NbVW2Ge4Si4 in Pmma, 2 + 2 superlattice by PET-OMat-S (machine-learned potential) → bulk modulus 169 GPa
ordered GaTe₀.₅Se₀.₅, atomically thin sheet by PBE+D3 (remark: doubtful) → electron affinity 3.6 eV
Sn₂S₂TeSe in P3m1, #156, 1 + 1 superlattice by r2SCAN+D3(BJ) → calculated band gap 0.0 eV
ZrTiTa₂Si₃Ge in Pm, #6, 1 + 1 superlattice by MS2 (remark: doubtful: it includes the strain energy of another functional's geometry) → energy of formation -0.3 eV per atom
L12 Fe₃Pt by LDA (remark: doubtful: it includes the strain energy of another functional's geometry) → energy of formation 0.0 eV per atom
In₂AlGaAs₂Bi₂ in Pmm2, #25, 1 + 1 superlattice by PET-MAD-S 1.6 (machine-learned potential) → shear modulus (Hill average) 24.41 GPa, Young's modulus (Hill average) 62.66 GPa
chlorargyrite (silver(I) chloride) by GGA-PBE → mean electron mass 0.28 electron masses [experiment: electron mass 0.302 m_e]
ordered In₀.₅Ga₀.₅Se, atomically thin sheet, two layers, parallel, Se over In by LDA → calculated smallest direct gap 0.949 eV
ordered Hf₀.₅Ti₀.₅O₂ in P2/c, #13, 2 + 2 superlattice by LDA → volume 12 Å³ per atom
InGaSeTe, atomically thin sheet, two layers, turned 180°, Se over Te by PBE+D3(BJ) → lattice constant a 4.033 Å, mean distance to the nearest neighbour 2.638 Å, height between the outermost atoms 14.36 Å, spacing of the two layers' centres 9.108 Å
PtPdGe₂ in Pmc2₁, #26 by LDA → energy of formation -0.5 eV per atom
strontium peroxide in Cmcm, #63 by GGA-PBEsol → lattice constant a 5.144 Å, lattice constant b 8.202 Å, lattice constant c 4.873 Å, density 3.865 g/cm³, mean distance to the nearest neighbour 1.825 Å, mean distance from Sr to its 8 nearest neighbours 2.532 Å [experiment: SrO2 (I4/mmm): density 4.78 g/cm³]
zirconium mononitride in P6₃/mmc, #194 by SevenNet-l3i5 (machine-learned potential) → energy of formation -1.4 eV per atom [experiment: ZrN (cubic, Fm-3m): formation enthalpy -366 kJ/mol]
NbWSe₂S₂ in P3m1, #156, 4 + 4 superlattice by PBE+D3(BJ) → density 7.212 g/cm³, mean distance to the nearest neighbour 2.499 Å, lattice constant a 3.281 Å, lattice constant c 24.64 Å, mean distance from S to its 3 nearest neighbours 2.448 Å, mean distance from Se to its 3 nearest neighbours 2.550 Å
rhombohedral AlLaO₃ in R3̄c, #167 by MACE-MPA-0 (machine-learned potential) → volume 11 Å³ per atom [experiment: volume 11.05 Å³/atom (diffraction)]
Sn2CSi in P-4m2 by GGA-PBEsol → volume 21 Å³ per atom
Na₂TaNbO₆ in Pmm2, #25, 2 + 2 superlattice by r²SCAN → volume 12 Å³ per atom
GeSiO4 in P21 by r²SCAN (remark: doubtful) → hole mass (harmonic mean over directions) 2.801 m_e
CrPI, sheet, two layers, turned 180°, P over a hollow by rSCAN → calculated band gap 0.0 eV
Al2AsP in R3m by revPBE → hole mass (harmonic mean over directions) 0.292 m_e
aluminum antimonide by PET-MAD-S 1.6 (machine-learned potential) → shear modulus (Hill average) 26.29 GPa, Young's modulus (Hill average) 67.27 GPa, elastic constant C11 73.93 GPa, elastic constant C12 39.32 GPa, elastic constant C44 34.79 GPa, Poisson's ratio (Hill average) 0.280 [experiment: shear modulus 31.9 GPa, Young's modulus 79.4 GPa (zincblende, isotropic polycrystal average), C11 87.69 GPa (single crystal, 298 K), C12 44.27 GPa (single crystal, 300 K), C44 40.76 GPa (zinc blende, 300 K), Poisson's ratio 0.33 (zincblende)]
Ba2TaSnO6 in Fm-3m, 1 + 1 superlattice by r²SCAN (remark: doubtful: it includes the strain energy of another functional's geometry) → energy of formation -2.8 eV per atom
Al3PAsSb in P3m1 by GGA-PBEsol → volume 24 Å³ per atom
ordered Mg₀.₅Hg₀.₅O in P3m1, #156 by GGA-PBEsol → lattice constant a 3.371 Å, lattice constant c 5.828 Å, density 7.436 g/cm³, mean distance to the nearest neighbour 2.028 Å, mean distance from Mg to its 4 nearest neighbours 2.003 Å
NiWNb₂Mo₄ in P4/mmm, #123, 1 + 1 superlattice by RPBE → density of states within about 0.4 eV of the Fermi level 1.005 states/eV per atom
Pt₂NiPdSi₂ in P4̄m2, #115, 2 + 2 superlattice by WC → energy of formation -0.6 eV per atom
Mo₄S₄Se₃Te in Pm, #6 by LDA → mean electron mass 0.65 electron masses
BaSrMg₄Bi₄ in P3̄m1, #164, 1 + 1 superlattice by GGA-PBE → volume 34 Å³ per atom
VW in Pm-3m, 1 + 1 superlattice by GGA-PBE → density of states within about 0.4 eV of the Fermi level 0.800 states/eV per atom, Drude plasma energy (mean over directions) 7.619 eV, resistivity times mean free path, ρλ (mean over directions) 5.822 10⁻¹⁶ Ω m²
molybdenum(IV) sulfide, atomically thin sheet, two layers, turned 180°, S over a hollow by rev-vdW-DF2 → ionization potential 5.6 eV
C15 CaIr₂ in Fd3̄m, #227 by GGA-PBEsol → density of states within about 0.4 eV of the Fermi level 0.898 states/eV per atom
magnesium arsenide in Pn3̄m, #224 by MACE-MPA-0+D3(BJ) (machine-learned potential) → volume 23 Å³ per atom [experiment: volume 22.70 Å³/atom (diffraction)]